| Formula | Symmetry | Case | Functional | Remark | Result | lab value |
|---|---|---|---|---|---|---|
| triclinic TiSeSN3Cl2 | P-1 | - | MACE-MPA-0 (machine-learned potential) | doubtful: it includes the strain energy of another functional's geometry | heat of formation -0.39 eV/atom | - |
| orthorhombic InLaO3 | Pnma | ε_biax = +2.4% in the (001) plane | DFT-PBEsol | - | theoretical band gap 2.69 eV | - |
| trigonal Ga2ZnS4 | P-3m1 | at p = 2 GPa | rev-vdW-DF2 | - | cell volume per atom 19.6 Å³ per atom | - |
| MgCuAgI4 | Aem2 | - | hybrid DFT (HSE06) | - | energy difference ΔE with respect to the I-4 ordered configuration 1.930 meV per atom | - |
| monoclinic HgAu2SiS3Se | Cm | - | PBEsol+D3(BJ) | doubtful: it includes the strain energy of another functional's geometry | heat of formation -0.18 eV/atom | - |
| tetragonal HgSn2SeTe2 | I4/mmm | lattice fixed to that of Pb2HgSeTe2 | hybrid DFT (HSE06) | - | D(E) averaged from about 0.2 eV below to about 0.2 eV above EF 0.077 states/eV per atom | - |
| orthorhombic U2KTe6 | Immm | - | DFT (r2SCAN) | - | heat of formation -1.01 eV/atom | - |
| coesite (SiO2) | - | - | hybrid DFT (HSE06) | - | theoretical minimum direct band gap 7.840 eV; direction-averaged hole mass mh (harmonic mean) 3.859 m0 | SiO2 (P42/mnm): optical gap 8.75 eV (single crystal, 290 K, optical absorption threshold) |
| cubic IrBa2O6 | Fm-3m | ε_biax = +4.5% in the (110) plane | PET-OMat-S (machine-learned potential) | - | energy relative to the unstrained structure 14.05 meV per atom; average in-plane stress (tensile positive) 2.959 GPa | - |
| monoclinic Hg3Sn3Se2Te4 | C2/m | C2/m ordering, 50% unlike pairs | vdW-DF-C09 | - | D(E) averaged from about 0.4 eV below to about 0.4 eV above EF 0.331 states/eV per atom | - |
| cubic SnZnCa2 | Fm-3m | - | AM05 | - | cell volume per atom 25.8 Å³ per atom | - |
| KOsOCl4 | C2/m | -0.8% uniaxial strain along [010] | r2SCAN+D3(BJ) | - | cell volume per atom 22.0 Å³ per atom | - |